With PET-OMat-S (machine-learned potential), we obtain for monoclinic Sn$_8$Cu$_5$Au$_3$ (Pm, No. 6) (+1% uniaxial strain along [001]) a cell volume per atom of 21.2 Å³ per atom. With PET-OMat-S (machine-learned potential), we obtain for tetragonal Cu$_2$FeWSb$_2$ (P4mm, No. 99) (+4.5% uniaxial strain along [110]) a cell volume per atom of 16.9 Å³ per atom. With PBE, we obtain for orthorhombic Ir$_2$RuWO$_8$ (Cmmm, No. 65) (-1% biaxial strain in the (100) plane) a cell volume per atom of 11.0 Å³ per atom. Calculations on hexagonal Sn$_2$Fe$_3$Ni$_3$ (P$\bar{6}$m2, No. 187) with PBEsol yield a cell volume per atom of 12.8 Å³ per atom. With LDA, we obtain for In2BSbAs2 (Imm2) (-2.25% biaxial strain in the (001) plane) a cell volume per atom of 23.4 Å³ per atom. Calculations on tetragonal ordered Ba$_{0.5}$Sr$_{0.5}$TiO$_3$ (P4/mmm, No. 123) (-2.4% biaxial strain in the (100) plane) with revPBE yield a cell volume per atom of 12.4 Å³ per atom. Calculations on Cd2ZnTe3 (Imm2) (-3% biaxial strain in the (010) plane) with LDA yield a cell volume per atom of 30.3 Å³ per atom. Calculations on trigonal Ir$_5$Pt$_3$Si$_4$ (P3m1, No. 156) with PBEsol yield a cell volume per atom of 14.4 Å³ per atom. With rev-vdW-DF2, we obtain for trigonal ReWSTe$_3$ (P3m1, No. 156) a cell volume per atom of 23.5 Å³ per atom. Calculations on orthorhombic WCoP (Pnma, No. 62) (at 3 GPa) with r²SCAN yield a cell volume per atom of 11.8 Å³ per atom. Calculations on rhombohedral PbGeP$_2$ (R3m, No. 160) (at 6 GPa) with rev-vdW-DF2 yield a cell volume per atom of 23.3 Å³ per atom. Experimentally, unstrained MnGeO3 (Pbca) has a volume of 12.20 Å³/atom (diffraction). With rigid-ion Morse (force field), we obtain for ilmenite-type MnGeO3 (R-3) (-3.6% uniaxial strain along [0001]) a cell volume per atom of 10.3 Å³ per atom. In the lab, GaAs (F-43m) shows a volume of 22.59 Å³/atom (diffraction). With CHGNet 0.3.0 (machine-learned potential), we obtain for wurtzite GaAs (P63mc) a cell volume per atom of 24.1 Å³ per atom. Calculations on tetragonal ordered ZnS$_{0.5}$Se$_{0.5}$ (P$\bar{4}$m2, No. 115) with PET-MAD-S 1.6 (machine-learned potential) yield a cell volume per atom of 21.1 Å³ per atom. Calculations on Ge2ZrTiO6 (Amm2) with MACE-MPA-0 (machine-learned potential) yield a cell volume per atom of 13.8 Å³ per atom. In experiments on C (Fd-3m), the volume is 5.67 Å³/atom (313 K, diffraction). Calculations on ST12 C with PBEsol yield a cell volume per atom of 5.6 Å³ per atom.